Simulation summary

vacancy-ordered double perovskite rubidium hexachlorostannate(IV) by PBEsol -> polycrystalline Poisson's ratio ν (Hill average) 0.272, polycrystalline P-wave velocity 2.628 km s⁻¹, v$_{t}$ (polycrystal) 1.471 km s⁻¹, θ$_{D}$^el 159.5 K
TaAgCu$_{4}$ intermetallic (F$\bar{4}$3m) by HSE06 -> polycrystalline Poisson's ratio ν (Hill average) 0.296, polycrystalline P-wave velocity 4.811 km s⁻¹, v$_{t}$ (polycrystal) 2.591 km s⁻¹, θ$_{D}$^el 362.3 K
SrYGa$_{4}$ intermetallic (F$\bar{4}$3m) by SevenNet-l3i5 (machine-learned potential) -> polycrystalline Poisson's ratio ν (Hill average) 0.372, polycrystalline P-wave velocity 3.709 km s⁻¹, v$_{t}$ (polycrystal) 1.673 km s⁻¹, θ$_{D}$^el 201.2 K
Rb2HgSe (Fm-3m) by vdW-DF2 -> polycrystalline Poisson's ratio ν (Hill average) 0.296, polycrystalline P-wave velocity 2.521 km s⁻¹, v$_{t}$ (polycrystal) 1.356 km s⁻¹, θ$_{D}$^el 134.4 K
Sc$_{3}$Ru$_{2}$Au intermetallic (P4/mmm) by PBEsol -> polycrystalline Poisson's ratio ν (Hill average) 0.313, polycrystalline P-wave velocity 5.070 km s⁻¹, v$_{t}$ (polycrystal) 2.647 km s⁻¹, θ$_{D}$^el 344.5 K
Ba$_{3}$MgO (barium magnesium oxide) (Pm$\bar{3}$m) by SOGGA -> polycrystalline Poisson's ratio ν (Hill average) 0.306, polycrystalline P-wave velocity 3.225 km s⁻¹, v$_{t}$ (polycrystal) 1.704 km s⁻¹, θ$_{D}$^el 176.9 K
Ba$_{2}$AuCu intermetallic (Fm$\bar{3}$m) by HSE06 -> polycrystalline Poisson's ratio ν (Hill average) 0.289, polycrystalline P-wave velocity 2.490 km s⁻¹, v$_{t}$ (polycrystal) 1.356 km s⁻¹, θ$_{D}$^el 141.5 K
Pt$_{6}$GaSb (platinum gallium antimonide) (Fm$\bar{3}$m) by PBEsol -> polycrystalline Poisson's ratio ν (Hill average) 0.377, polycrystalline P-wave velocity 4.178 km s⁻¹, v$_{t}$ (polycrystal) 1.855 km s⁻¹, θ$_{D}$^el 249.8 K
Hf$_{3}$SiO$_{8}$ (P$\bar{4}$3m) by r2SCAN -> polycrystalline Poisson's ratio ν (Hill average) 0.324, polycrystalline P-wave velocity 6.544 km s⁻¹, v$_{t}$ (polycrystal) 3.338 km s⁻¹, θ$_{D}$^el 511.9 K
ZrAuInSn intermetallic (Pmmm) by PBEsol -> polycrystalline Poisson's ratio ν (Hill average) 0.348, polycrystalline P-wave velocity 3.865 km s⁻¹, v$_{t}$ (polycrystal) 1.865 km s⁻¹, θ$_{D}$^el 228.8 K
Ni$_{2}$AuGa intermetallic (Cmmm) by PBEsol -> polycrystalline Poisson's ratio ν (Hill average) 0.370, polycrystalline P-wave velocity 4.573 km s⁻¹, v$_{t}$ (polycrystal) 2.076 km s⁻¹, θ$_{D}$^el 297.1 K
half-Heusler lithium zinc phosphide by PBEsol -> polycrystalline Poisson's ratio ν (Hill average) 0.190, polycrystalline P-wave velocity 6.210 km s⁻¹, v$_{t}$ (polycrystal) 3.841 km s⁻¹, θ$_{D}$^el 510.0 K
MgRh3B (Pm-3m) by vdW-DF3-opt1 -> polycrystalline Poisson's ratio ν (Hill average) 0.276, polycrystalline P-wave velocity 6.247 km s⁻¹, v$_{t}$ (polycrystal) 3.477 km s⁻¹, θ$_{D}$^el 484.5 K
AgAlIn2 (Amm2) by PBEsol -> polycrystalline Poisson's ratio ν (Hill average) 0.386, polycrystalline P-wave velocity 3.324 km s⁻¹, v$_{t}$ (polycrystal) 1.430 km s⁻¹, θ$_{D}$^el 173.3 K
Mo3Ir (Pm-3n) by r2SCAN -> polycrystalline Poisson's ratio ν (Hill average) 0.326, polycrystalline P-wave velocity 5.952 km s⁻¹, v$_{t}$ (polycrystal) 3.023 km s⁻¹, θ$_{D}$^el 405.6 K [experimental value: Debye temperature = 452 K (A15)]
zinc-blende gallium mononitride by r2SCAN -> polycrystalline Poisson's ratio ν (Hill average) 0.257, polycrystalline P-wave velocity 7.582 km s⁻¹, v$_{t}$ (polycrystal) 4.337 km s⁻¹, θ$_{D}$^el 636.5 K [experimental value: GaN (P63mc): Poisson's ratio = 0.18 (single crystal, 298 K), longitudinal speed of sound = 7.799 km/s (single crystal, average of measured single-crystal elastic constants), transverse speed of sound = 4.44 km/s (from the single-crystal elastic constants), Debye temperature = 600 K (298 K)]
ScTiIr$_{2}$ intermetallic (Cmmm) by PBEsol -> polycrystalline Poisson's ratio ν (Hill average) 0.322, polycrystalline P-wave velocity 5.032 km s⁻¹, v$_{t}$ (polycrystal) 2.580 km s⁻¹, θ$_{D}$^el 346.1 K
ScSr$_{2}$SbO$_{6}$ (Fm$\bar{3}$m) by PBEsol -> polycrystalline Poisson's ratio ν (Hill average) 0.241, polycrystalline P-wave velocity 7.155 km s⁻¹, v$_{t}$ (polycrystal) 4.178 km s⁻¹, θ$_{D}$^el 586.3 K
K$_{2}$VMnF$_{6}$ (potassium vanadium manganese fluoride) (Fm$\bar{3}$m) by PBEsol -> polycrystalline Poisson's ratio ν (Hill average) 0.336, polycrystalline P-wave velocity 5.645 km s⁻¹, v$_{t}$ (polycrystal) 2.809 km s⁻¹, θ$_{D}$^el 387.5 K
Ga$_{2}$CS (P$\bar{4}$m2) by PBEsol (remark: doubtful: two programs disagree under PBEsol) -> polycrystalline Poisson's ratio ν (Hill average) 0.255
Sr$_{2}$AuCu intermetallic (R3m) by PBEsol -> polycrystalline Poisson's ratio ν (Hill average) 0.316, polycrystalline P-wave velocity 2.666 km s⁻¹, v$_{t}$ (polycrystal) 1.382 km s⁻¹, θ$_{D}$^el 144.7 K
Na2BaS2 (I4/mmm) by PBEsol (remark: doubtful: two programs disagree under PBEsol) -> polycrystalline Poisson's ratio ν (Hill average) 0.326
K2TiTaO6 (Fm-3m) by PBEsol -> polycrystalline Poisson's ratio ν (Hill average) 0.249, polycrystalline P-wave velocity 7.651 km s⁻¹, v$_{t}$ (polycrystal) 4.425 km s⁻¹, θ$_{D}$^el 632.8 K
Mg3ZrCu4 (Im-3m) by PBEsol -> polycrystalline Poisson's ratio ν (Hill average) 0.334, polycrystalline P-wave velocity 4.904 km s⁻¹, v$_{t}$ (polycrystal) 2.449 km s⁻¹, θ$_{D}$^el 326.8 K
La$_{3}$AlC (lanthanum aluminum carbide) (Pm$\bar{3}$m) by PBEsol -> polycrystalline Poisson's ratio ν (Hill average) 0.255, polycrystalline P-wave velocity 4.356 km s⁻¹, v$_{t}$ (polycrystal) 2.499 km s⁻¹, θ$_{D}$^el 275.4 K
Ta$_{3}$Ru intermetallic (Pm$\bar{3}$n) by r2SCAN -> polycrystalline Poisson's ratio ν (Hill average) 0.317, polycrystalline P-wave velocity 4.905 km s⁻¹, v$_{t}$ (polycrystal) 2.537 km s⁻¹, θ$_{D}$^el 329.0 K
Pb3As4 (P-43m) by rev-vdW-DF2 -> polycrystalline Poisson's ratio ν (Hill average) 0.290, polycrystalline P-wave velocity 2.614 km s⁻¹, v$_{t}$ (polycrystal) 1.421 km s⁻¹, θ$_{D}$^el 150.7 K
Cs$_{2}$NaAlBr$_{6}$ (cesium sodium aluminum bromide) (Fm$\bar{3}$m) by PET-MAD-S 1.6 (machine-learned potential) -> polycrystalline Poisson's ratio ν (Hill average) 0.247, polycrystalline P-wave velocity 2.912 km s⁻¹, v$_{t}$ (polycrystal) 1.687 km s⁻¹, θ$_{D}$^el 174.9 K
TiWPtCu intermetallic (Pmmm) by PBEsol -> polycrystalline Poisson's ratio ν (Hill average) 0.337, polycrystalline P-wave velocity 4.880 km s⁻¹, v$_{t}$ (polycrystal) 2.422 km s⁻¹, θ$_{D}$^el 334.1 K
KNaCdSn intermetallic (F$\bar{4}$3m) by PBEsol -> polycrystalline Poisson's ratio ν (Hill average) 0.277, polycrystalline P-wave velocity 3.035 km s⁻¹, v$_{t}$ (polycrystal) 1.686 km s⁻¹, θ$_{D}$^el 187.5 K
RbTaF6 (Fm-3m) by PBEsol -> polycrystalline Poisson's ratio ν (Hill average) 0.342
hafnium(IV) sulfide (Fd$\bar{3}$m) by PET-OMAD-S (machine-learned potential) -> polycrystalline Poisson's ratio ν (Hill average) 0.230, polycrystalline P-wave velocity 3.712 km s⁻¹, v$_{t}$ (polycrystal) 2.198 km s⁻¹, θ$_{D}$^el 258.3 K